First-principles data

[DFT (LDA)] rock-salt zirconium nitride, at 8 GPa: density of states within about 0.2 eV of the Fermi level = 0.316 states/eV per atom, mean Fermi velocity = 10.62 10⁵ m/s, Drude plasma energy (mean over directions) = 9.104 eV, resistivity times mean free path, ρλ (mean over directions) = 6.458 10⁻¹⁶ Ω m² [measured: ZrN (Fm-3m): plasma energy = 8.08 eV (film, Drude-Lorentz fit to a published dielectric function)]
[DFT-PBEsol] antifluorite lithium selenide, ε_[111] = +2%, uniaxial: volume = 17.8 Å³ per atom [measured: unstrained Li2Se (Fm-3m): volume = 18.05 Å³/atom (diffraction)]
[rigid-ion Morse (force field)] rutile germanium dioxide, (001) biaxial strain, ε = -3.6% (remark: without LO-TO splitting): top optical phonon = 1061 cm⁻¹ [measured: unstrained GeO2 (rutile-type, P42/mnm): highest zone-centre phonon = 873 cm⁻¹ (300 K, micro-Raman spectroscopy)]
[GW (G₀W₀@PBEsol)] half-Heusler PtTiGe (space group F-43m), at 3 GPa: theoretical band gap = 1.28 eV
[DFT (LDA)] cristobalite-type boron arsenate: volume = 11.2 Å³ per atom [measured: volume = 11.26 Å³/atom (diffraction)]
[DFT-r2SCAN] Mo (space group Im-3m), -0.8% biaxial strain in the (001) plane: resistivity times mean free path, ρλ (in the basal plane) = 6.115 10⁻¹⁶ Ω m², resistivity times mean free path, ρλ (along c) = 6.226 10⁻¹⁶ Ω m², energy relative to the unstrained cell = 3.486 meV/atom, mean in-plane stress, positive in tension = -4.534 GPa
[DFT-PBEsol] Li (lithium) (space group Fm-3m): bulk modulus = 14 GPa [measured: Li (phase not stated): bulk modulus = 11.6 GPa (measurement temperature between 1 and 300 K)]
[optB86b-vdW] Sn2PtPd (space group P-3m1): density of states within about 0.2 eV of the Fermi level = 0.424 states/eV per atom, mean Fermi velocity = 8.673 10⁵ m/s